DFT results

CoV4Nb [F-43m] by r2SCAN+rVV10 → volume per atom 13.9 A^3/atom
In4GaP4Bi [R3m], (0001)-plane biaxial strain: -2% by PBEsol → volume per atom 25.8 A^3/atom
ordered BaIn2.5Al1.5 [P-4m2], (001)-plane biaxial strain: +0.75% by PBEsol → volume per atom 26.9 A^3/atom
ZnNa2SiTe4 [I-4] by SCAN0 → volume per atom 32.2 A^3/atom
Ta2W5 [C2/m], +3% biaxial strain in the (001) plane by CHGNet 0.3.0 (machine-learned potential) → volume per atom 16.9 A^3/atom
triclinic CaGe2O5, (001)-plane biaxial strain: -0.75% by rigid-ion Morse (force field) (remark: doubtful) → volume per atom 11.7 A^3/atom; vs experiment: unstrained CaGe2O5 (P-1): volume = 11.35 Å³/atom (diffraction)
As3Al2N3P2 [Cm] by r²SCAN → volume per atom 17.0 A^3/atom
HfHgCuAgS4 [I-4] by PBEsol → volume per atom 22.2 A^3/atom
Sn6Ge7Pb3 [Pm] by r²SCAN → volume per atom 30.8 A^3/atom
CuCaOS [P6_3mc] by MACE-MPA-0 (machine-learned potential) → volume per atom 16.6 A^3/atom
Li3In [I4/mmm] by HSE06 → volume per atom 18.3 A^3/atom
Mg3RuPd2InGe2 [Amm2] by HSE06 → volume per atom 16.8 A^3/atom